Simulation summary

* Co6ZrSiGe5 (P6mm), under 10 GPa pressure: GGA-PBEsol ΔV/V -4.454 %
* Mg2CaHgS4 (R3m): SevenNet-l3i5 (machine-learned potential) V/N 20.3 A^3/atom
* WSTe, atomically thin sheet, +0.5% in-plane biaxial strain: GGA-PBE (remark: doubtful) CBM depth below vacuum 3.15 eV
* GaAl4BN6 (P3m1): HSE06@PBE theoretical Eg 4.81 eV
* η-AuSn4 (Ccce): PBEsol+D3(BJ) (remark: doubtful: it includes the strain energy of another functional's geometry) formation energy from the elements -0.18 eV per atom; vs experiment: AuSn4 (η, Aea2): formation enthalpy -38.7 kJ/mol (273 K)
* La2Si2O7 (P21/m): r²SCAN (remark: doubtful: two programs disagree under PBEsol) effective mass of electrons 0.89 m_0
* 15R-ZnS (R3m): GGA-PBE theoretical Eg 2.04 eV; vs experiment: ZnS (cubic, F-43m): band gap 3.8 eV (single crystal)
* MoRh3 (Pm-3m): PBEsol+SOC electronic DOS in a window of about ±0.2 eV centered on the Fermi energy 0.927 states/eV per atom, average vF 3.846 10⁵ m/s
* TiVSi2 (Pmmm): GGA-PBE formation energy from the elements -0.41 eV per atom
* ordered Sc0.5In0.5N (P3m1): optB88-vdW (remark: doubtful) hole effective mass (harmonic mean over directions) 0.534 m_0
* SrZnOsO4 (I4mm): revPBE V/N 13.6 A^3/atom
* t-ZrO2, (001) biaxial strain, ε = +2.4%: GGA-PBEsol elastic strain energy 21.30 meV atom⁻¹, avg. in-plane stress (+ = tension) 12.64 GPa
* IrCu2Al3 (P4/mmm): GGA-PBEsol mass density 8.464 g/cm3, mean nearest-neighbour distance 2.566 angstrom, length of lattice vector a 3.006 angstrom, cell length c 8.690 angstrom, avg. NN distance at the Ir site (8 neighbors) 2.589 angstrom
* L12 Cu3Ag: AM05 V/N 12.7 A^3/atom
* In5AlAs6 (P3m1): LDA theoretical Eg 0.00 eV
* Na14MnCoO9 (P3): PBE+U length of lattice vector a 6.697 angstrom, cell length c 9.409 angstrom
* Ge2SSe3 (C2), +0.8% uniaxial strain along [001]: PET-MAD-S 1.6 (machine-learned potential) V/N 27.2 A^3/atom
* Pt2Si (I4/mmm), (110) biaxial strain, ε = +1.2%: GGA-PBEsol V/N 15.6 A^3/atom; vs experiment: unstrained Pt2Si (I4/mmm): volume 15.49 Å³/atom (diffraction)
* Pb4SnS3Se2 (I4mm): r²SCAN (remark: doubtful: the gap is so narrow that the bands may be inverted) effective mass of electrons 0.21 m_0
* CdZnV2O7 (C2), +2.25% biaxial strain in the (001) plane: HSE03 theoretical Eg 3.55 eV
* ordered Si0.375Ge0.625 (P-43m), (001) biaxial strain, ε = +0.5%: Tersoff (force field) lowest zone-centre optic mode frequency (negative when imaginary) 168.4 cm^-1
* θ-CuGa2 (P4/mmm), [110] axis strained uniaxially by +1%: GGA-PBE electronic DOS in a window of about ±0.2 eV centered on the Fermi energy 0.273 states/eV per atom, average vF 10.89 10⁵ m/s, elastic strain energy 0.572 meV atom⁻¹, σ_uniaxial (tensile > 0) 1.125 GPa
* In3Al2GaSe6, atomically thin sheet, uniaxial strain of +2.25% parallel to the shortest primitive vector: GGA-PBE (remark: doubtful) ionization potential (IP) 6.09 eV
* B3P2As (Imm2): PET-OMat-S+D3(BJ) (machine-learned potential) elastic Debye temperature θD 859.8 K